DFT results

Crystal & Symmetry & System & measured & Method & Cell volume per atom [Å3/atom] \\
\hline
cubic Ba1 Ce1 Na1 Nb1 O6 & F$\bar{4}$3m, No. 216 & - & - & PBEsol & 14.8 \\
cubic Co3 Fe4 Ni1 & Im$\bar{3}$m, No. 229 & - & - & MEAM (force field) & 11.6 \\
AgInI4 & P-3m1 & - & - & LDA & 31.8 \\
trigonal Cd1 Mo1 O6 Si1 & P312, No. 149 & - & - & PET-OMat-S+D3(BJ) (machine-learned potential) & 11.4 \\
tetragonal ordered SnS$_{0.4}$Se$_{0.2}$Te$_{0.4}$ & I4mm, No. 107 & at 4.5 GPa & - & PBE & 26.8 \\
tetragonal Ag1 Sc1 Se2 & I4$_1$/amd, No. 141 & -1% uniaxial strain along [110] & - & PBE & 22.7 \\
hexagonal Se1 Ti1 & P6$_3$/mmc, No. 194 & - & volume 17.06 Å³/atom (diffraction) & PET-OMAD-S (machine-learned potential) & 16.5 \\
PdGe & P213 & - & PdGe (Pnma): volume 15.75 Å³/atom (diffraction) & PET-OMAD-S (machine-learned potential) & 15.3 \\
monoclinic ordered ZrTaSi$_{1.5}$Ge$_{0.5}$ & Pm, No. 6 & - & - & PBE & 17.4 \\
Sn2GeSi5 & Cm & - & - & GFN1-xTB (tight binding) & 24.3 \\
Au2Ag3Pd3In2 & Pm & Pm order with 42% unlike pairs & - & PBEsol & 17.0 \\
hexagonal Co5 Cu3 & P$\bar{6}$m2, No. 187 & +2.4% biaxial strain in the (0001) plane & - & PBE & 11.7 \\
trigonal ordered ZnS$_{0.25}$Se$_{0.25}$Te$_{0.5}$ & P3m1, No. 156 & - & - & MACE-MPA-0 (machine-learned potential) & 25.8 \\
Ni8CO & P4/mmm & +2% uniaxial strain along [001] & - & PET-OMat-S (machine-learned potential) & 11.3 \\
trigonal ordered Ga$_{0.5}$Al$_{0.5}$Sb & P3m1, No. 156 & +2% biaxial strain in the (11-20) plane & - & PBEsol & 29.8 \\
orthorhombic Hg1 N2 Si1 & Pna2$_1$, No. 33 & at 2.5 GPa & - & PBE & 12.3 \\
orthorhombic Pt1 Si1 Ti1 & Pnma, No. 62 & -4.5% biaxial strain in the (001) plane & - & PET-MAD-S 1.6 (machine-learned potential) & 14.1 \\
LiInO2 & R-3m & - & - & PET-OMAD-S (machine-learned potential) & 10.9 \\
SiC & P63/mmc & - & SiC (R3m): volume 10.34 Å³/atom (diffraction) & r2SCAN & 8.3 \\
orthorhombic Ge2 Nb1 Si2 Ti1 & F222, No. 22 & - & - & PBEsol & 14.9 \\
Sr2AlSbO6 & Fm-3m & - & - & r2SCAN & 11.7 \\
hexagonal Na1 P1 Sn1 & P6$_3$mc, No. 186 & +1% biaxial strain in the (10-10) plane & - & RPBE & 28.0 \\
AgCuAl2 & P3m1 & - & - & SevenNet-0 (machine-learned potential) & 15.4 \\
monoclinic Al3 As5 In3 P1 & Cm, No. 8 & - & - & PBEsol & 24.9 \\
YGa3Al2N6 & P3m1 & - & - & PBE & 12.4 \\
AlGe2TaO6 & P4/mmm & at 5 GPa & - & CHGNet 0.3.0 (machine-learned potential) & 11.5 \\
orthorhombic Pt3 Sn2 Zn3 & Pmm2, No. 25 & +2% uniaxial strain along [100] & - & r2SCAN & 16.7 \\
monoclinic S10 Sn3 Ti2 & C2/m, No. 12 & +1.5% uniaxial strain along [010] & - & PBE+D3(BJ) & 21.1 \\
orthorhombic Mo1 W6 & Fmmm, No. 69 & - & - & PET-OMat-S (machine-learned potential) & 16.1 \\
FeB-type TiSi & Pnma & -0.75% biaxial strain in the (001) plane & - & PBE & 14.7 \\
cubic Ge3 N4 & I$\bar{4}$3d, No. 220 & - & - & PW91 & 11.6 \\
tetragonal Mo1 Ni3 Ru3 Ti1 & P4mm, No. 99 & - & - & r2SCAN & 12.9 \\